crystal  space group  case  method  result  experiment
SrO₂  Cmcm  +2% equibiaxial strain in (001), other strain components zero  hybrid DFT (HSE06)  computed smallest direct gap 4.656 eV  -
MgCd₂Se₃  Cmc2₁  -  HISS  computed smallest direct gap 2.675 eV  -
CaB₂HfO₆  R-3c  under biaxial strain of -1.2% in the (0001) plane  PBE0+SOC  computed smallest direct gap 7.741 eV  -
K₂LuTlI₆  R3  -  HISS  computed smallest direct gap 4.538 eV  -
CsK2As  Fm-3m  -  hybrid DFT (HSE06)  computed smallest direct gap 1.556 eV  -
LaY₃Pd₄O₁₀  Pm  +2.4% equibiaxial strain in (001), other strain components zero  optB88-vdW  computed smallest direct gap 1.094 eV  -
Sc2YAlN4  P3m1  -  hybrid DFT (HSE06)  computed smallest direct gap 2.815 eV  -
LaLuO₃  Pnma  under biaxial strain of +1% in the (001) plane  hybrid DFT (HSE06)  computed smallest direct gap 6.346 eV  unstrained LaLuO3 (perovskite, Pnma): optical gap = 5.6 eV
Mg7S3Te4  Imm2  -  BLYP  computed smallest direct gap 1.942 eV  -
chalcopyrite CdSiP₂  -  uniaxially strained by +2.4% along [110]  RS-DDH  computed smallest direct gap 1.777 eV  unstrained CdSiP2 (chalcopyrite, I-42d): smallest direct gap = 2.75 eV (300 K, electroreflectance)
CaSnTe₂  R-3m  in the unit cell of SrSnTe₂  hybrid DFT (HSE06)  computed smallest direct gap 1.605 eV  -
Cd₂AsCl  I-42d  -  HISS  computed smallest direct gap 1.848 eV; shear modulus (Hill average) 9.63 GPa; Young's modulus (Hill average) 26.47 GPa; elastic constant C11 37.81 GPa; elastic constant C12 32.95 GPa; elastic constant C13 31.06 GPa  -
MgZnSSe  P-4m2  under biaxial strain of +3% in the (001) plane  r²SCAN+D4  computed smallest direct gap 2.582 eV  -
ScGaAl₂N₄  Cm  uniaxially strained by -1% along [001]  DD-RSH-CAM  computed smallest direct gap 5.074 eV  -
BaTiNb₂O₈  P-3m1  uniaxially strained by +3% along [11-20]  DD-r²SCANH  computed smallest direct gap 5.647 eV  -
Ba₂WO₅  Pnma  ε = +3% along [001], all other strain components zero  DSH  computed smallest direct gap 5.554 eV  unstrained Ba2WO5 (Pnma): band gap = 3.9 eV (powder, UV-vis diffuse reflectance)
K₂Ba₂BiSb  P-4m2  under biaxial strain of -0.75% in the (100) plane  DSH  computed smallest direct gap 1.899 eV  -
ZnZrO3  Pnma  -  DFT-PBEsol  computed smallest direct gap 3.125 eV  -
Li₂MgSnSe₄  I-4  -  hybrid DFT (HSE06)  computed smallest direct gap 2.793 eV  Li2MgSnSe4 (orthorhombic diamond-like, Pmn21): band gap = 2.62 eV (powder, 300 K, UV-vis-NIR diffuse reflectance)
BaBO₃  P1  under 4.5 GPa pressure  r²SCAN+D3(BJ)  computed smallest direct gap 4.441 eV  -
Rb₂Li₂TeSe  Imma  uniaxially strained by -1% along [001]  DFT (r2SCAN)  computed smallest direct gap 2.892 eV  -
PbSnS2  R3m  -  hybrid DFT (HSE06)  computed smallest direct gap 1.557 eV  -
Ca5SeS3Te  Cm  -  RS-DDH  computed smallest direct gap 3.764 eV  -
NaIn₂Cl₃  Immm  -  DFT-PBEsol  computed smallest direct gap 1.478 eV  -
Cs2HfBr6  R-3m  -  DFT-PBEsol  computed smallest direct gap 3.192 eV  -
SnPb₅S₂Te₄  Cm  -  HISS+SOC  computed smallest direct gap 0.569 eV  -
NaAg₃ZrSe₄  P-43m  under biaxial strain of +1% in the (111) plane  hybrid DFT (HSE06)  computed smallest direct gap 2.659 eV  -
tetragonal LaVO₄  I4₁/amd  under 1.5 GPa pressure  mBEEF  computed smallest direct gap 3.515 eV  -
FeSi-type RuSi  P2₁3  uniaxially strained by -1.5% along [001]  HISS  computed smallest direct gap 1.191 eV; energy relative to the unstrained cell 2.460 meV/atom; uniaxial stress, positive in tension -4.288 GPa  unstrained RuSi (P213): band gap = 0.26 eV (electrical transport)
BaCaSbBr  R-3m  -  DSH  computed smallest direct gap 3.125 eV  -
CsIF  I4/mmm  in the unit cell of CsBrF  DD-r²SCANH  computed smallest direct gap 4.770 eV  -
ordered AlP₀.₈Sb₀.₂  I-4  under biaxial strain of -3% in the (001) plane  DFT (LDA)  computed smallest direct gap 1.297 eV  -